rVV10 gives SbBN2 (P-6m2) a DOS near EF (about ±0.2 eV) of 0.468 states/eV per atom and a mean Fermi velocity ⟨vF⟩ of 4.765 10⁵ m/s.
r2SCAN+D3(BJ) gives ordered Hf0.75Zr0.25Se2 (P2/m) a density of 6.911 g/cm^3 and an average nearest-neighbour interatomic distance of 2.663 Å.
DFT-PBE gives B1 zirconium mononitride (-2.4% uniaxial strain along [001], other dimensions held) a lowest zone-centre optic mode frequency (negative when imaginary) of 479.2 1/cm.
PBE0 gives Cs2GeSe3 (C2/m) a calculated direct gap Eg,dir of 3.508 eV.
PBE+U predicts that Cu2CrOF4 (Cmcm) has a formation energy per atom of -2.01 eV atom⁻¹.
HSE06@PBE gives boron thiophosphate (BPS4) (I222) (+1.2% biaxial strain in the (001) plane) a calculated direct gap Eg,dir of 3.301 eV. Experiment gives unstrained BPS4 (alloy, Ibam) a band gap of 3.3 eV (UV-vis-NIR spectroscopy).
DFT-PBE predicts that M-yttrium tantalate (C2/c) has a cell volume per atom of 12.5 A^3/atom. As measured, YTaO4 (P2/c) has a volume of 12.25 Å³/atom (diffraction).
PBE0 predicts that cubic perovskite BZO has a calculated band gap of 5.42 eV. Experimentally, it has a band gap of 5.0 eV (perovskite, powder, optical spectroscopy).
DFT-PBEsol predicts that AgAu3O2 (R-3m) (remark: without LO-TO splitting) has a highest-frequency Γ mode without LO–TO splitting of 565 1/cm.
MACE-MPA-0 (machine-learned potential) gives TiTaAl4 (Imma) (-1.5% uniaxial strain along [010]) a cell volume per atom of 15.8 A^3/atom.
DFT-PBE predicts that fcc iron (Fm-3m) (remark: not the ground state) has a cell volume per atom of 10.5 A^3/atom. Measurements on it find a volume of 11.58 Å³/atom (diffraction).
DFT-PBE predicts that ordered Ga0.5Al0.5N (Pmn21) (-0.8% biaxial strain in the (001) plane) has a cell volume per atom of 11.1 A^3/atom.
WC predicts that PdCoOS (R3m) (remark: doubtful) has a DOS near EF (about ±0.2 eV) of 0.377 states/eV per atom.
DFT (LDA) gives rock-salt LaAs (Fm-3m) a compression modulus of 76 GPa. Measurements on it find a bulk modulus of 92 GPa.
DFT-PBE predicts that ordered In0.125Ga0.875P0.625As0.375 (Cm) (-1% uniaxial strain along [010]) has a calculated band gap of 0.75 eV.
DFT-PBEsol gives LiAuCo2O4 (C2/m) a density of 7.810 g/cm^3, an average nearest-neighbour interatomic distance of 1.909 Å, a lattice constant a of 11.76 Å, a unit-cell edge length b of 2.865 Å, a c lattice constant of 4.918 Å and a lattice angle β of the conventional cell of 98.24 deg.
PBE+D3(BJ) predicts that ScAsSe2Te (R3m) (on the lattice of ScSbSe2Te) has a lowest zone-centre optic mode frequency (negative when imaginary) of 42.64 1/cm.
DFT-PBE predicts that CaMgCuS3 (P-6) (+2% uniaxial strain along [0001]) has a DOS near EF (about ±0.2 eV) of 0.484 states/eV per atom, an energy difference ΔE with respect to the unstrained lattice of 2.936 meV per atom and a uniaxial stress σ (positive in tension) of 2.389 GPa.
optB88-vdW gives In3GaTe4 (I422) (-2.4% uniaxial strain along [001]) (remark: doubtful: the gap is so narrow that the bands may be crossed or inverted) a calculated band gap of 0.14 eV.
DFT-PBEsol gives ordered AlAs0.5P0.5 (R3m) (+0.5% biaxial strain in the (11-20) plane) a cell volume per atom of 21.8 A^3/atom.
DFT (LDA) predicts that niobium diboride (NbB2) (P6/mmm) (on the lattice of ZrB2) has a DOS near EF (about ±0.2 eV) of 0.405 states/eV per atom and a mean Fermi velocity ⟨vF⟩ of 7.437 10⁵ m/s.
AM05 predicts that wurtzite zinc sulphide has a second-order elastic constant C33 of 146.4 GPa and a second-order elastic constant C44 of 29.19 GPa. Experiment gives it a C33 of 140 GPa (single crystal, ultrasonic) and a C44 of 28.6 GPa.
WC gives nickel monoboride (NiB) (P63/mmc) a DOS near EF (about ±0.2 eV) of 0.563 states/eV per atom and a mean Fermi velocity ⟨vF⟩ of 3.820 10⁵ m/s.
DFT-r2SCAN gives Sn2CGe (Cm) an avg. 1NN shell distance (Sn site) of 2.263 Å.
optB88-vdW predicts that zinc silicon nitride (ZnSiN2) (R3m) (-2% biaxial strain in the (0001) plane) has a cell volume per atom of 10.5 A^3/atom.
PET-OMat-S (machine-learned potential) predicts that BiScN2 (C2/m) has a formation energy per atom of -0.49 eV atom⁻¹.
HSE06@PBE gives tantala (Ta2O5) (Cmmm) (+3% biaxial strain in the (001) plane, other dimensions held) a calculated band gap of 3.87 eV. As measured, unstrained Ta2O5 (phase not stated) has a band gap of 4.0 eV (approximate).
DFT-PBE gives perovskite strontium ferrate(IV) (no spin) (remark: doubtful) a DOS near EF (about ±0.4 eV) of 1.244 states/eV per atom.
MACE-MPA-0 (machine-learned potential) gives Mn3GeC (Pm-3m) a cell volume per atom of 11.5 A^3/atom. When Mn3GeC (I4/mcm) is measured, the volume is 11.68 Å³/atom (diffraction).
PET-OMat-S (machine-learned potential) predicts that orthorhombic perovskite BTO (-1.5% uniaxial strain along [010]) has a lowest zone-centre optic mode frequency (negative when imaginary) of -117.2 1/cm.
PET-OMAD-S+D3(BJ) (machine-learned potential) gives 15R-silicon carbide (-1.2% biaxial strain in the (0001) plane) a cell volume per atom of 10.0 A^3/atom. As measured, unstrained SiC (P3m1) has a volume of 10.34 Å³/atom (diffraction).
DFT (LDA) predicts that Zr2MoN3 (P-3m1) (-2.4% uniaxial strain along [0001]) has a calculated band gap of 0.00 eV.